First-principles data

Measurements on AlCu (C2/m) find a volume of 14.03 Å³/atom (diffraction). Within PBEsol, orthorhombic AlCu (space group No. 63) is found to have a volume of 13.4 Å^3/atom.